DFT results

Calculations on LuNiAl2 (Cmcm) with SG4 yield a density of states within about 0.4 eV of the Fermi level of 0.423 states/eV per atom.

Calculations on monoclinic RhTi$_2$ (C2/m) with r2SCAN yield a density of states within about 0.4 eV of the Fermi level of 0.930 states/eV per atom.

With PBEsol, we obtain for orthorhombic BeCu$_2$S$_2$Se$_2$Si (Amm2) (3 + 3 superlattice) an energy of formation of -0.5 eV per atom.

Calculations on monoclinic C$_2$HfN$_2$TaTi$_2$ (Cm) (1 + 1 superlattice) with HSE06 yield a density of states within about 0.4 eV of the Fermi level of 0.287 states/eV per atom.

With GAM, we obtain for monoclinic Nb$_2$STe$_2$ (C2/m) (remark: doubtful: it includes the strain energy of another functional's geometry) an energy of formation of -0.2 eV per atom.

Calculations on tetragonal Cu$_3$NiPd$_2$Pt$_2$ (P4mm) (1 + 1 superlattice) with mBEEF (remark: doubtful: it includes the strain energy of another functional's geometry) yield an energy of formation of -0.1 eV per atom.

Calculations on tetragonal H$_8$Lu$_2$Sr (P4/mmm) with r2SCAN yield a density of 4.922 g/cm³, a mean distance to the nearest neighbour of 2.188 Å, a lattice constant a of 5.088 Å, a lattice constant c of 5.807 Å and a mean distance from Lu to its 8 nearest neighbours of 2.160 Å.

With r2SCAN, we obtain for rhombohedral Ca$_2$Cl$_6$LiNa (R3) (2 + 2 superlattice) a hole mass (harmonic mean over directions) of 1.507 m_e.

With PBEsol, we obtain for monoclinic Au$_5$Cu$_5$Sn$_2$ (P2$_1$) (2 + 2 superlattice) an energy of formation of 0.0 eV per atom.

With TM, we obtain for VMoMnGe (F-43m) (remark: not the ground state; doubtful) a net moment of 0.5 μB per atom.

With PBEsol, we obtain for tetragonal AlAuZn (P4/mmm) (4 + 4 superlattice) an energy of formation of -0.3 eV per atom.

Calculations on SiGeS4 (Pc) (2 + 2 superlattice) with PBEsol yield a static permittivity of 9.

With PBEsol, we obtain for MgIrRuCoC (Pmm2) (2 + 2 superlattice) a bulk modulus of 243 GPa.

Calculations on HfTiFe3As2 (R3m) (2 + 2 superlattice) with PBEsol (remark: doubtful) yield a mean electron mass of 4.73 electron masses.

Calculations on HfTiS4 (P-3m1) (1 + 1 superlattice) with rVV10 (remark: doubtful: the gap is so narrow that the bands may be inverted) yield a mean electron mass of 0.84 electron masses.

Calculations on CsRbCd2SbBi (Pmm2, #25) (1 + 1 superlattice) with PBEsol (remark: doubtful: the k-mesh, or the interpolation on it, may be too coarse) yield a density of states within about 0.4 eV of the Fermi level of 0.117 states/eV per atom.

Calculations on Nb2Mo4Co3Ru3 (Pmm2) (1 + 1 superlattice) with PBEsol+DMFT yield a largest lasting moment of a d shell in the paramagnet of 0.316 μB, a largest instantaneous moment of a d shell of 1.770 μB and a mass enhancement of the quasiparticles of 1.309.

Calculations on cubic IrPb$_2$ (Fm$\bar{3}$m) with mBEEF yield a density of states within about 0.4 eV of the Fermi level of 0.419 states/eV per atom.

Calculations on monoclinic AsMgPSn (Cc) with PBEsol yield a mean electron mass of 0.09 electron masses.

With PBEsol, we obtain for tetragonal CuPtW (P4/nmm) an energy of formation of -0.2 eV per atom.

Calculations on inverse Heusler CoGeMn$_2$ (F$\bar{4}$3m) with optB86b-vdW (remark: doubtful: the average over energy may be far from the value at the Fermi level itself, and can even change the other way) yield a spin polarisation near the Fermi level of 63.06 %.

Calculations on orthorhombic CoCrFeRu (Pmm2) (4 + 4 superlattice) with r2SCAN (remark: doubtful) yield a net moment of 0.6 μB per atom.

In experiments on Rh3V (Pm-3m), the volume is 13.66 Å³/atom (diffraction). Calculations on cubic Rh$_3$V (Pm$\bar{3}$m) with SevenNet-l3i5 (machine-learned potential) yield a volume of 14 Å³ per atom.

Measurements on SrY2S4 (orthorhombic, Pnma) find a band gap of 3.1 eV. With r2SCANh, we obtain for SrY2S4 (P2/m) a calculated band gap of 2.6 eV.